Computed values

## TaNbMo2Ir4Si4 (space group Pm)
SevenNet-l3i5 (machine-learned potential) results
volume: 14.8 Å³ per atom

## AlGaPAs (space group I2₁2₁2₁, #24)
PET-MAD-S 1.6+D3(BJ) (machine-learned potential) results
volume: 21.3 Å³ per atom

## TiNbB₄ (space group Immm, #71)
DFT-PBE results
volume: 9.0 Å³ per atom

## Pt₃Ge₂ (space group Cmcm, #63)
PET-OMAD-S (machine-learned potential) results
volume: 15.9 Å³ per atom
experiment: Pt3Ge2 (Pnma): volume = 15.83 Å³/atom (diffraction)

## beta-magnesium chloride
r2SCAN+rVV10 results
volume: 22.1 Å³ per atom
experiment: volume = 22.68 Å³/atom (diffraction)

## Sn3Ge5S4Se4 (space group Pm)
rev-vdW-DF2 results
volume: 23.6 Å³ per atom

## Lu4Pt2CoNiSb4 (space group R3m)
MACE-MPA-0 (machine-learned potential) results
volume: 21.7 Å³ per atom

## titanium dioxide (space group P6₂22, #180)
SevenNet-l3i5 (machine-learned potential) results
volume: 20.2 Å³ per atom
experiment: TiO2 (P42/mnm): volume = 10.39 Å³/atom (diffraction)

## YIn₂N₃ (space group Immm, #71)
rev-vdW-DF2 results
volume: 13.6 Å³ per atom

## MoNi₃ (space group Pmmn, #59)
PET-OMat-S (machine-learned potential) results
volume: 11.8 Å³ per atom
experiment: volume = 11.90 Å³/atom (diffraction)

## ZnCdHfSnO₆ (space group R3, #146)
DFT-PBEsol results
volume: 12.0 Å³ per atom

## zinc-blende AlAs (space group F-43m)
DFT-PBEsol results
remark: doubtful
volume: 22.9 Å³ per atom
experiment: volume = 22.67 Å³/atom (diffraction)

## PtAu (space group R3̄m, #166)
SevenNet-0 (machine-learned potential) results
volume: 16.8 Å³ per atom

## ordered Sc₀.₅In₀.₅N (space group P4/mmm, #123)
DFT-r2SCAN results
volume: 12.0 Å³ per atom

## B₂PN (space group Pmc2₁, #26)
SevenNet-l3i5 (machine-learned potential) results
volume: 8.4 Å³ per atom

## sodium niobate (space group Pm3̄m, #221)
DFT (LDA) results
volume: 12.0 Å³ per atom
experiment: volume = 12.24 Å³/atom (diffraction)